| Formula | Space group | System | Functional | Remark | Theoretical band gap E_g [eV] | experiment |
|---|---|---|---|---|---|---|
| delafossite AgAlO2 | R-3m | -1% biaxial strain in the (0001) plane | HSE06 | - | 2.8 | unstrained AgAlO2 (R-3m): optical gap = 3.6 eV (powder, diffuse reflectance) |
| InSbF6 | C2/m | +1.5% shear deformation between [100] and [010] | DD-RSH-CAM+SOC | doubtful: the cells may differ in a second way, such as a distortion that only some of them made, so their differences needn't come from the stated change | 6.5 | - |
| Mo2SSe2Te | P3m1 | with the lattice vectors of Sn2SSe2Te | r²SCAN+rVV10+SOC | - | 0.0 | - |
| HfSc2MgO6 | R-3 | - | r2SCAN | - | 5.2 | - |
| Zn2MgSe3 | I-4m2 | - | HSE06 | - | 2.8 | - |
| CdSiN2 | I-42d | at 10 GPa | r2SCAN | - | 2.5 | - |
| SnNi | P6_3/mmc | - | HISS | - | 0.0 | - |
| HfSnO3 | R3m | -1.5% biaxial strain parallel to (0001) | DD-r²SCANH | - | 4.4 | - |